With PBE+D3(BJ), we obtain for In6TeSSe4 (Cm) a computed smallest direct gap of 0.387 eV. Experimentally, bulk GeO2 (rutile, P42/mnm) has a band gap of 4.68 eV (10 K, optical absorption). With GGA-PBE, we obtain for a (100) slab of α-PbO2-type GeO2 (Pbcn) (4.3 Å film) a computed smallest direct gap of 2.258 eV. Calculations on the (110) surface of LuNiP (F-43m) (4.1 Å film) with HSE (remark: doubtful: the step to a band edge, which was taken from another method's bands, may not hold here) yield a computed smallest direct gap of 0.689 eV. With HSE06@PBE, we obtain for a (001) slab of GaCsS2-mC16 (C2/c) (8.3 Å film) a computed smallest direct gap of 3.761 eV. Calculations on a (010) slab of AlGaInN3 (Cm) (4.9 Å film) with GGA-PBE yield a computed smallest direct gap of 0.989 eV. With GGA-PBEsol, we obtain for a (101) slab of Ca4SiGe (P4/mmm) (16.4 Å film) a computed smallest direct gap of 0.613 eV. With GGA-PBEsol, we obtain for a (110) slab of GaSc2N3 (I4/mmm) (6.6 Å film) a computed smallest direct gap of 1.239 eV. Experiment gives GaInP2 (alloy, F-43m) a band gap of 1.9 eV (295 K). With GGA-PBE, we obtain for GaInP2 (P3m1) a computed smallest direct gap of 0.495 eV. With PBE0@PBE, we obtain for the (010) surface of Li4AlTaO6 (Amm2) (15.5 Å film) a computed smallest direct gap of 6.179 eV. With HSE, we obtain for a (10-10) slab of AlScN2 (R-3m) (3.5 Å film) a computed smallest direct gap of 2.807 eV. As measured, bulk AlLaO3 (perovskite, R-3c) has a band gap of 5.6 eV. With GGA-PBEsol, we obtain for a (11-20) slab of rhombohedral perovskite AlLaO3 (10.7 Å film) a computed smallest direct gap of 3.744 eV. Calculations on Pt2Ti2GeSi (R3m) with r2SCANh yield a computed smallest direct gap of 2.018 eV. Calculations on ZnCdS2 (P3m1) with LDA yield a computed smallest direct gap of 1.172 eV. In the lab, bulk SiO2 (P42/mnm) shows an optical gap of 8.75 eV (single crystal, 290 K, optical absorption threshold). With HSE06@PBE, we obtain for a (0001) slab of α-quartz SiO2 (9.2 Å film) a computed smallest direct gap of 5.538 eV. Measurements on AgInSe2 (I-42d) find a band gap of 1.24 eV (chalcopyrite). With LAK, we obtain for chalcopyrite AgInSe2 (I-42d) a computed smallest direct gap of 0.738 eV. Experimentally, bulk Cs2O (R-3m) has a smallest direct gap of 2.2 eV (powder, 4.2 K, optical absorption). With HSE06@PBE, we obtain for the (11-20) surface of anti-CdCl2-type Cs2O (R-3m) (4.1 Å film) a computed smallest direct gap of 1.976 eV. When InTe (P63/mmc) is measured, the band gap is 1.8 eV (film, 2 layers, scanning tunnelling spectroscopy). Calculations on a 2D form of InTe (P-6m2) (2 layers) with HSE06+D3(BJ) yield a computed smallest direct gap of 1.684 eV. As measured, Ga0.6In0.4As (alloy, F-43m) has a band gap of 0.9 eV (polycrystal, direct, n-type, extrapolated to 0 K, optical absorption). With PBE+D3, we obtain for a (100) slab of Ga3In2As5 (C2) (18.5 Å film) a computed smallest direct gap of 0.884 eV. With GGA-PBEsol, we obtain for the (010) surface of GaPN2O (Cm) (8.8 Å film) a computed smallest direct gap of 2.987 eV. With GGA-PBE, we obtain for a (10-10) slab of Sr2BaO3 (P-3m1) (9.6 Å film) a computed smallest direct gap of 0.916 eV. With HSE06@PBE, we obtain for a (11-20) slab of AlInPAs (P3m1) (4.1 Å film) a computed smallest direct gap of 2.696 eV. As measured, MoTe2 (P63/mmc) has a smallest direct gap of 1.06 eV (spectroscopic ellipsometry). With PBE0@PBE, we obtain for 3R-MoTe2 a computed smallest direct gap of 2.166 eV. Experiment gives WSSe (alloy, P63/mmc) an optical gap of 1.77 eV (1 layer, micro-photoluminescence peak). With r2SCAN+D3(BJ), we obtain for a 2D form of WSSe (P-3m1) (3 layers) a computed smallest direct gap of 1.785 eV. With HSE, we obtain for a (100) slab of In3ScTe4 (I-42m) (12.4 Å film) a computed smallest direct gap of 0.803 eV. Calculations on a (100) slab of CdZn2S3 (Cmc21) (11.9 Å film) with HSE06@PBE yield a computed smallest direct gap of 3.275 eV. Calculations on the (100) surface of InGa2P2As (Imm2) (4.0 Å film) with HSE06@PBE yield a computed smallest direct gap of 2.524 eV. With HSE06@PBE, we obtain for Ga2AlLi3S3Se3 (Cm) a computed smallest direct gap of 1.898 eV. With HSEsol, we obtain for the (11-20) surface of Al2PAs (R3m) (7.9 Å film) a computed smallest direct gap of 2.188 eV. When bulk AgCl (Fm-3m) is measured, the smallest direct gap is 5.15 eV. Calculations on a (001) slab of rocksalt AgCl (14.0 Å film) with LDA yield a computed smallest direct gap of 1.997 eV. With HSE03, we obtain for a film, in (0001) orientation, of BiRb3 (about 12 Å thick, with Cs for the outermost Rb) a computed smallest direct gap of 0.488 eV. Calculations on a (001) slab of CaI2 (Pnnm) (13.7 Å film) with HSE06@PBE yield a computed smallest direct gap of 4.783 eV. With HSE06@PBE, we obtain for a (100) slab of Na5Cl3Br2 (C2/m) (4.5 Å film) a computed smallest direct gap of 5.757 eV.